Simulation summary

orthorhombic TaNbGe in #69; PBEsol; resistivity at 300 K 58.9 μΩ cm
Mg3Zn3GeO8 in C2/m; MVS; electron effective mass 0.31 m_e
AuAg3 in Pmm2; r2SCAN; density of states within about 0.2 eV of the Fermi level 0.237 states/eV per atom; mean Fermi velocity 12.11 10⁵ m/s
orthorhombic Cu2InGaSe2S2 in #42, -2.25% uniaxial strain parallel to [010]; r2SCAN; lattice constant a 7.823 Å; lattice constant b 7.729 Å; lattice constant c 11.23 Å; density 5.219 g/cm³; mean distance to the nearest neighbour 2.344 Å; shortest distance from Se to its first shell of neighbours 2.407 Å
NbWSiC3 in P3m1; HSE06; theoretical band gap 0.00 eV
tetragonal AgLaPt in #129; r2SCAN; resistivity from phonons at 300 K (in the basal plane) 17.19 μΩ cm; resistivity from phonons at 300 K (along c) 21.07 μΩ cm; electron-phonon coupling constant λ 0.308; electrons' mean free path at 300 K 9.916 nm
Na2SnTeO6 in R-3; CAM-B3LYP+SOC; lowest optical phonon at the zone centre (negative if imaginary) 64.58 cm⁻¹
rhombohedral Mg2Pd3As in #166; HSE06; theoretical band gap 0.00 eV
tetragonal LaNi2P2 in #139, +2% (001) biaxial strain; PET-MAD-S 1.6 (machine-learned potential) (remark: doubtful: it relaxed to a cell whose proportions differ from the given one's by over 8%); volume 15.9 Å³/atom [observed: unstrained LaNi2P2 (I4/mmm): volume = 15.47 Å³/atom (diffraction)]
FeCo4 in I4/m; r2SCAN (remark: without LO-TO splitting); highest zone-center phonon 281 cm-1
orthorhombic Ta2NbCN2 in #44; PBEsol; density of states within about 0.4 eV of the Fermi level 0.249 states/eV per atom; shear modulus (Hill average) 171.8 GPa; Young's modulus (Hill average) 433.6 GPa; Poisson's ratio (Hill average) 0.262; longitudinal speed of sound in a polycrystal 6.681 km/s; transverse speed of sound in a polycrystal 3.794 km/s
CuAu-I-type PtMn, +2.25% (110) biaxial strain; PET-OMat-S (machine-learned potential); highest zone-centre vibration of the computed cell 229.1 cm⁻¹
rhombohedral Cu5Ge in #155, +1.6% (0001) biaxial strain; SevenNet-0 (machine-learned potential); volume 12.6 Å³/atom
trigonal BaNiZnBr6 in #149; r2SCAN; formation energy -1.46 eV/atom
rhombohedral Au6TeSe6 in #166; SevenNet-l3i5 (machine-learned potential); lowest optical phonon at the zone centre (negative if imaginary) -43.27 cm⁻¹
Sn2TeSe4S2 in C2; r2SCAN+D3(BJ); density 5.300 g/cm³; mean distance to the nearest neighbour 2.647 Å; lattice constant a 6.589 Å; lattice constant b 11.45 Å; lattice constant c 6.189 Å; β of the conventional cell 90.89 °
zinc-blende indium monophosphide; GFN1-xTB (tight binding) (remark: without LO-TO splitting); highest zone-center phonon 333 cm-1 [observed: highest zone-centre phonon = 306.9 cm⁻¹ (zinc blende (B3), confocal micro-Raman)]
cubic TaAlF6 in #225; HSE06; volume 24.0 Å³/atom
trigonal Pt7Ni2 in #162, +2.4% (11-20) biaxial strain; optB86b-vdW; magnetic moment 0.37 μB/atom
rhombohedral Sc2O3 (scandium(III) oxide) in #148; r2SCAN (remark: without LO-TO splitting); highest zone-center phonon 656 cm-1 [observed: Sc2O3 (Ia-3): highest zone-centre phonon = 669 cm⁻¹ (powder, Raman)]
trigonal In3Ga5Se5S3 in #156, at 3 GPa; HSE06+D3(BJ); theoretical smallest direct gap 1.700 eV
monoclinic PdNb2S4Se2 in #12, +1% uniaxial strain parallel to [010]; HSE06+D3(BJ); density of states within about 0.2 eV of the Fermi level 0.139 states/eV per atom; energy relative to the unstrained cell 0.923 meV/atom; uniaxial stress, positive in tension 1.510 GPa
TiPtSi in F-43m, at 4 GPa; PBEsol; volume 16.2 Å³/atom
Si3Ge5 in P-43m; r2SCAN; formation energy 0.01 eV/atom